Calculated properties

(110)-oriented KTiPSe₅ surface [#12], film 13.5 angstroms in thickness; PBEsol; electron affinity: 4.71 eV
(112̄0)-oriented ScInSe₂ surface [#160], film 9.6 angstroms in thickness; HISS+SOC; electron affinity: 3.64 eV
(112̄0)-oriented Cs₅AuAs₂ surface [#166], film 6.1 angstroms in thickness; PBEsol; electron affinity: 1.29 eV
(100)-oriented KNaGdTaO₅ surface [#129], film 5.6 angstroms in thickness; PBEsol; electron affinity: 2.10 eV
RaAgSF [P4/nmm], (100) surface, 4.3 Å film; r²SCAN; electron affinity: 2.49 eV
TaSe₂H [#160], two-dimensional (2D) nanosheet, 1L; rev-vdW-DF2; electron affinity: 3.86 eV
(112̄0)-oriented ScPbIO₆ surface [#149], film 8.1 angstroms in thickness; mBEEF; electron affinity: 5.30 eV
(110)-oriented tin(II) selenide surface [#87], film 12.1 angstroms in thickness; HSE06; electron affinity: 3.74 eV [expt.: SnSe (orthorhombic (GeS-type, Pnma)): electron affinity 4.03 eV ((100) face, photoemission plus optical absorption)]
(112̄0)-oriented Sc₆TaO₁₂ surface [#148], film 9.2 angstroms in thickness; r2SCAN+rVV10; electron affinity: 1.76 eV
(010)-oriented Ag₂PdF₄ surface [#14], film 4.4 angstroms in thickness; PBEsol; electron affinity: 5.24 eV
(010)-oriented MgBe₂Te₃ surface [#9], film 12.6 angstroms in thickness; HSE06; electron affinity: 2.97 eV
Ca2RuH6 [Fm-3m], (111) surface, 4.1 Å film; HSE06; electron affinity: 0.81 eV
NaAlP2Se6, sheet; HSE06; electron affinity: 3.63 eV
(100)-oriented Ga₄NPAs₂ surface [#121], film 5.3 angstroms in thickness; PBEsol; electron affinity: 4.60 eV
(112̄0)-oriented YTlSSe surface [#186], film 10.1 angstroms in thickness; PBEsol; electron affinity: 2.76 eV
(010)-oriented germanium(IV) sulfide surface [#43], film 15.0 angstroms in thickness; r²SCAN; electron affinity: 4.47 eV
(010)-oriented AuGaSe₂ surface [#33], film 8.5 angstroms in thickness; LDA; electron affinity: 4.11 eV
(112̄0)-oriented LaAuO surface [#166], film 8.1 angstroms in thickness; r2SCAN+D3(BJ)-ATM; electron affinity: 2.65 eV
(100)-oriented CdHg₄Se₂Te₃ surface [#119], film 4.5 angstroms in thickness; r2SCAN+D4; electron affinity: 4.04 eV
InSbS [#12], two-dimensional (2D) nanosheet, 1L; r2SCAN+D4; electron affinity: 3.39 eV
(110)-oriented MgHgS₂ surface [#26], film 10.6 angstroms in thickness; PBEsol; electron affinity: 4.46 eV
(110)-oriented pyrite-type SiN₂ surface, film 4.7 angstroms in thickness; r²SCAN; electron affinity: 5.06 eV
KLi2LuSb2 [P-3m1], (11-20) surface, 11.5 Å film; rMS-RPBEl; electron affinity: 2.63 eV
ScSeCl, sheet; HSE06; electron affinity: 4.22 eV
(112̄0)-oriented Sn₂Ge₃Se₂Te₃ surface [#160], film 4.2 angstroms in thickness; HSE06; electron affinity: 3.75 eV
BaYCuSe3 [P21/m], (010) surface, 4.1 Å film; PBEsol; electron affinity: 2.85 eV
scheelite-type CaMoO4 [I41/a], (001) surface, 8.5 Å film; r²SCAN; electron affinity: 3.99 eV
(010)-oriented In₅P₄Sb surface [#8], film 8.5 angstroms in thickness; r2SCAN+D3(BJ)-ATM; electron affinity: 3.77 eV
ZnPSeS2 [C2/m], sheet, 1 layer; mTASK; electron affinity: 2.72 eV
BiAlTe3 [P21/m], (001) surface, 21.4 Å film; HISS+SOC; electron affinity: 4.30 eV
(112̄0)-oriented strontium fluorotitanate surface [#166], film 14.3 angstroms in thickness; HSE06; electron affinity: 4.13 eV
(010)-oriented In₂MnNiO₆ surface [#14], film 10.6 angstroms in thickness; HSEsol; electron affinity: 4.65 eV